DFT results

In2S3 (indium(III) sulfide) (P2_1/m), (100) surface, 12.4 Å slab; HSE06; calculated bandgap: 1.93 eV [lab value: bulk In2S3 (beta, tetragonal, I41/amd): band gap = 2.0 eV (single crystal, optical absorption)]
(101)-oriented Sc8InS4 surface (I4/m), 10.3 Å slab; r2SCAN; mean density of states in a window of roughly ±0.2 eV centred on EF: 0.805 states/eV per atom
CaAg2In, (10-10) film, about 8 Å thick (on the ordered crystal's own axes), with Zn for the outermost Ag; PBEsol (remark: doubtful); mean density of states in a window of roughly ±0.2 eV centred on EF: 0.467 states/eV per atom
V2Pd5 (C2/c); PBEsol; cell length a: 12.12 Å; b lattice parameter: 4.666 Å; c-axis length: 6.987 Å; density: 10.68 g/cc; mean nearest-neighbour distance: 2.615 Å; β angle of the conventional unit cell: 94.36 °
(100)-oriented RuCo2Ni2 surface (C2/m), 3.6 Å slab; HISS; net magnetization: 1.67 μB per atom
MnSnS3 (P21/m); PBEsol+DMFT; largest persistent d-electron local moment in the paramagnet: 4.324 μ_B; largest instantaneous d-shell moment m_inst: 4.389 μ_B
(100)-oriented NpAsS surface (P4/nmm), 3.8 Å slab; HSE06 (remark: doubtful: it includes the strain energy of another functional's geometry); surface energy σ: 0.65 J/m2
RuAg2O2F4 (C2/m); rev-vdW-DF2 (remark: doubtful); hole effective mass (harmonic mean over directions): 2.066 m₀
CaCo4In6 (I-42m), (001) surface, 14.3 Å film; HSE06; vacuum work function: 4.32 eV
HfTi4C2N3 (R3m), substitutional Nb impurity at the Ti site (Nb(Ti)) (site 3 of 4), sublattice concentration 1/16; r2SCAN; energy of substitution: 1.06 eV
TiAu2 (I4/mmm); N12; mean density of states in a window of roughly ±0.4 eV centred on EF: 0.832 states/eV per atom; maximum spin magnetic moment on a single atom: 0.000 μ_B
Sb6Se4Te5 (P-1), neutral H interstitial (H(i)), 30-atom host supercell, chemical potentials taken from the elemental phases; r2SCAN+rVV10+SOC (remark: doubtful: it includes the strain energy of another functional's geometry); E_f: 0.94 eV
La2Ir3AgGa4 (P-4m2); HSE06; mean density of states in a window of roughly ±0.4 eV centred on EF: 0.585 states/eV per atom
Si5C (P2/m), neutral Si monovacancy (V(Si)) (site 3 of 5), simulation box of 24 atoms; PBEsol; mean density of states in a window of roughly ±0.4 eV centred on EF: 0.215 states/eV per atom
(10-10)-oriented PbSnS2 surface (P-3m1), 4.7 Å slab; HSE06 (remark: doubtful: it includes the strain energy of another functional's geometry); surface energy σ: 0.14 J/m2
Y2Cu2Ge (C2/m); AM05; mean density of states in a window of roughly ±0.4 eV centred on EF: 0.639 states/eV per atom
(010)-oriented NbVC surface (C2/m), 4.5 Å slab; r2SCAN; mean nearest-neighbour distance: 2.027 Å; slab thickness d between the centres of the outermost atoms: 3.020 Å; shortest interatomic contact: 1.985 Å
Ga8P5As3 (P3m1), substitutional Zn impurity at the Ga site (Zn(Ga)) (site 2 of 8), sublattice concentration 1/24; HSE06 (remark: doubtful: it includes the strain energy of another functional's geometry); energy of substitution: 1.14 eV
(100)-oriented CaAgCuSi2 surface (I-4m2), 8.2 Å slab; PET-OMat-S (machine-learned potential); surface energy σ: 0.99 J/m2
ScPdAg (Cmcm), (001) surface, 10.7 Å film; r2SCAN+SOC; mean density of states in a window of roughly ±0.2 eV centred on EF: 0.573 states/eV per atom
Pt5InBi (P4/mmm); r2SCAN; cell length a: 4.022 Å; c-axis length: 7.867 Å
Sr2PdCu4Sb3 (C222), Ga substituting for Sb (4-fold site), 1 in 9; LDA; mean density of states in a window of roughly ±0.4 eV centred on EF: 0.306 states/eV per atom
ZrSnPtSeS5 (Cm); r2SCAN+rVV10; density: 5.370 g/cc; mean nearest-neighbour distance: 2.478 Å; cell length a: 18.36 Å; b lattice parameter: 3.659 Å; c-axis length: 5.932 Å; β angle of the conventional unit cell: 91.01 °
(110)-oriented MoPt2SiGe2 surface (Pmc2_1), 9.9 Å slab; HISS; mean density of states in a window of roughly ±0.2 eV centred on EF: 0.274 states/eV per atom
SiP (silicon phosphide) (R3m), 2D form, 4L; HSE06+D3; electron affinity: 4.34 eV
Pb3Sn2Se2Te3 (R3m), (11-20) surface, 8.8 Å film; r2SCAN; IP: 4.64 eV
ZrCoNiZn (F-43m), (110) surface, 8.5 Å film; PBEsol; calculated bandgap: 0.00 eV
melilite-type K2CoV2O7, substitutional N impurity at the O site (N(O)) (next to 2 V), sublattice concentration 1/14; r2SCAN+rVV10; net μ_spin per cell: 7 μ_B; maximum spin magnetic moment on a single atom: 2.698 μ_B
Nb (Im-3m), Al substituting for Nb, 1 in 32; r2SCAN; mean density of states in a window of roughly ±0.4 eV centred on EF: 1.279 states/eV per atom
HfTa2SiGe (Pmc2_1); AM05 (remark: doubtful: it includes the strain energy of another functional's geometry); enthalpy of formation: -0.62 eV/atom
BaWO4 (barium tungstate) (P2_1/m), (001) surface, 7.3 Å slab; HSE06; surface energy σ: 0.37 J/m2
In5Al3P7As (R3m), neutral In monovacancy (V(In)) (site 2 of 5), simulation box of 64 atoms; Hartree-Fock (remark: doubtful: the moment doesn't fit the electron count, so bands are partly filled on this k-mesh); net μ_spin per cell: 2 μ_B; maximum spin magnetic moment on a single atom: 0.582 μ_B